First-principles data

1. Mg2Al2Se5 in P-3m1, no. 164, two-dimensional (2D) nanosheet, N = 2 layers: mTASK ionization potential 5.13 eV
2. Ca5NbN4F2 in Amm2, no. 38, neutral F vacancy defect, 36-site supercell: DFT (PBEsol) density of states within about 0.4 eV of the Fermi level 0.144 states/eV per atom
3. Cr8BC3 in P422: r2SCAN meta-GGA volume 8.9 Å³ per atom
4. ZrPt6Zn5 in Cmmm, (010) surface, 18.0 Å film: DFT (PBEsol) theoretical band gap 0.00 eV
5. PbAt2 in R-3m, no. 166: HSE06 hybrid DFT theoretical smallest direct gap 2.156 eV, hole mass (harmonic mean over directions) 0.554 m_e
6. Ti3Nb2MoSi2 in C2: r2SCAN meta-GGA volume 15.6 Å³ per atom
7. YCuF6 in R-3: PBEsol+DMFT largest lasting moment of a d shell in the paramagnet 1.790 μB, largest instantaneous moment of a d shell 1.839 μB
8. Ag3TeSe3Br in R3m, no. 160, As substitutional on Se, substituted fraction x = 1/12: PBEsol+SOC net spin moment of the cell 0.994 μB, largest spin moment on one atom 0.227 μB, largest orbital moment on one atom, in size 0.005 μB
9. Ca2Pt4Zn3Ga in P-4m2, no. 115, neutral antisite Ga on the Pt sublattice (site 1 of 3), 30-atom cell, chemical potentials of the pure elements: r2SCAN meta-GGA formation energy 1.14 eV
10. PtPd8 in I4/mmm, neutral B interstitial, 27-atom cell: HSE06 hybrid DFT density of states within about 0.4 eV of the Fermi level 1.138 states/eV per atom
11. Sr2Au2Bi in P4/mbm, no. 127, Cu substitutional on Au, substituted fraction x = 1/12: HSE06 hybrid DFT density of states within about 0.4 eV of the Fermi level 0.437 states/eV per atom
12. Mg3Co4Si4 in I-43m, no. 217, Cd substitutional on Mg, substituted fraction x = 1/12: DFT (PBEsol) substitution energy 0.80 eV
13. V3W in Fm-3m, (110) surface, 10.6 Å film: LDA+SOC density of states within about 0.2 eV of the Fermi level 1.225 states/eV per atom
14. Sc4HfAl2 in R-3m, no. 166: DFT-LDA (remark: doubtful: it includes the strain energy of another functional's geometry) formation energy -0.21 eV per atom
15. MgSc2Ir in P4/mmm, no. 123: r2SCAN meta-GGA (remark: doubtful) mean Fermi velocity 4.309 10⁵ m/s
16. ordered HfS0.5Se1.5, neutral Hf vacancy defect (site 3 of 3) in a sheet, 36-site supercell: DFT (PBEsol) (remark: doubtful: the moment doesn't fit the electron count, so bands are partly filled on this k-mesh) net spin moment of the cell 1.558 μB, largest spin moment on one atom 0.215 μB
17. Y4RuCu2Zn in R-3m, no. 166, (11-20) surface, 4.9 Å thick: MACE-MPA-0 (machine-learned potential) surface energy 0.85 J/m²
18. Co in Fm-3m, W substituting for Co, 1 in 27: PET-OMat-S (machine-learned potential) substitution energy 0.55 eV
19. Sr2In7Ge in P-4m2, neutral Sr interstitial, 30-atom cell: HSE06 hybrid DFT density of states within about 0.4 eV of the Fermi level 0.329 states/eV per atom
20. SrTiF6 (strontium fluorotitanate), (110)-oriented slab, thickness t ≈ 9 Å (ordered-cell indices), H substitution at the outermost F sites: DFT (PBEsol) work function 4.67 eV
21. InP (indium monophosphide) in P4_2/mnm, no. 136, (100) surface, 7.2 Å thick: r2SCAN meta-GGA theoretical band gap 1.54 eV [experimental value: InP (phase not stated): band gap 1.35 eV (direct, unstrained)]
22. Rb2SbF5 (rubidium pentafluoroantimonate(III)) in Cmcm, no. 63: DFT (PBEsol) formation energy -2.63 eV per atom
23. Ga7Te10 in R32: BEEF-vdW (remark: doubtful: it includes the strain energy of another functional's geometry) formation energy -0.33 eV per atom [experimental value: formation enthalpy -958 kJ/mol, or -0.584 eV per atom (relying on a tabulated enthalpy of Ga₂Te₃, at 298 K, by the electromotive force method)]
24. BaPtAl6 in P4/mmm, neutral H interstitial, 32-atom cell, from the pure elements: mBEEF (remark: doubtful: it includes the strain energy of another functional's geometry) formation energy 0.19 eV